Computed values

Crystal; Symmetry; lab value; Functional; Result
yttrium indium selenide YInSe₃; I4₁/amd; -; HSE06; "calculated direct band gap 1.76 eV; calculated band gap with SOC 1.63 eV; density 4.94 g/cc; formation energy ΔEcp relative to the most competing phases 54 meV/atom"
Rb2NiO2; I4/mmm; -; HSE06; calculated direct band gap 4.09 eV
PbSbO₂I; I4mm; PbSbO2I (alloy, I4/mmm): band gap 2.48 eV (UV/Vis diffuse reflectance); HSE06+D3; "calculated direct band gap 2.73 eV; calculated band gap with SOC 1.99 eV; density 8.00 g/cc; formation energy ΔEcp relative to the most competing phases 70 meV/atom"
AlSiTe; R3̄m; -; HSE06; "calculated direct band gap 1.93 eV; calculated band gap with SOC 1.44 eV"
silver indium gallium selenide Ag₂InGaSe₄; I4̄; AgGa0.5In0.5Se2 (alloy, I-42d): band gap 1.4 eV (optical transmission edge); HSE06+D3; "calculated direct band gap 1.26 eV; calculated band gap with SOC 1.20 eV; density 5.85 g/cc; formation energy ΔEcp relative to the most competing phases 1 meV/atom"
Li2CdSiSe4; I-4; -; HSE06; "calculated direct band gap 3.56 eV; calculated band gap with SOC 3.42 eV"
yttrium scandium oxide YScO₃; Ibca; -; HSE06; calculated direct band gap 5.64 eV
Al2MoO6; P42/mnm; -; HSE06; "calculated direct band gap 2.34 eV; density 4.77 g/cc; formation energy ΔEcp relative to the most competing phases 107 meV/atom"